First-principles data

At the r2SCAN level, Ga₃Zr₆Sc₂C₄Cl (P-6m2, No. 187) shows a net spin moment of 0.00 μB/atom.
At the r2SCANh level, Hf5Zr15O37S (P1) shows a net spin moment of 0.00 μB/atom.
According to r2SCAN, TaRhO₄ (Cmmm, No. 65) has a bulk modulus B of 254 GPa.
At the r2SCAN+rVV10 level, ordered Ge₀.₀₇₅Si₀.₉₂₅C (Cm, No. 8) shows a rigidity modulus of 199 GPa and a tensile modulus of 461 GPa.
At the HSE06 level, Cs₂K₂Ge₄Ta₂O₁₅ (C2, No. 5) shows a calculated direct gap E_g^dir of 5.19 eV.
At the r2SCAN level, Ti₃BO (Pmn2₁, No. 31) shows a cell volume per atom of 11.6 Å³ per atom.
At the HSEsol level, olivine-type Ca₂SiSe₄ shows a cell volume per atom of 27.7 Å³ per atom.
According to r2SCAN, Ni₃Mn₂La (Cmmm, No. 65) has a largest local moment of 3.70 μB, a μ_0M of 0.00 T, a modulus of the electron spin polarization P(E_F) of 0.00 % and an energetic preference for ferromagnetism over the lowest-lying alternative ordering of -22 meV per magnetic atom. Experimentally, Ni3Mn2La (alloy, P6/mmm) has an ordered moment of 2.45 μB (for Mn, 30 K, neutron powder diffraction).
At the r2SCAN+U+rVV10 level, the (011) facet of MoLi₂O₄ (Pnma, No. 62) (remark: perhaps lowered by a distortion) shows an E_surf of 0.48 J/m2.
According to r2SCAN+rVV10, LaIr4Sb12 (Im-3) has a mass density of 9.55 g/cm³, a cohesive energy of the solid of 4.44 eV atom⁻¹ and a density of states at the Fermi energy of 0.498 per eV per atom.
At the r2SCAN level, the (11-20) facet of Ga₃Ni (P-3m1, No. 164) (no spin) shows an E_surf of 1.10 J/m2.
At the DD-r2SCANH with spin-orbit coupling level, ordered Cd₀.₂₅Zn₀.₇₅O (Cm, No. 8) shows a calculated energy band gap of 2.45 eV. Experiment gives Cd0.25Zn0.75O (alloy, P63mc) a band gap of 2.46 eV (film, near-band-edge luminescence).
At the r2SCAN level, ScZr3C3N (P4/mmm) shows an E_f of -1.26 eV atom⁻¹.
According to HSE06, Ti3Fe3AlSb3 (Imm2) has a calculated energy band gap of 1.28 eV.
At the PBEsol level, Rh₆RuMg₄P₆ (Im-3m, No. 229) shows a bulk modulus B of 182 GPa.
According to the study of doping limits (r2SCAN, against HSE06's band edges), Zn₂MgSe₃ (Cmc2₁, No. 36) has a p-type doping limit relative to the valence band maximum of -0.17 eV, an n-type doping limit below the CBM of -0.02 eV and a larger of the n-type and p-type doping limits of -0.02 eV.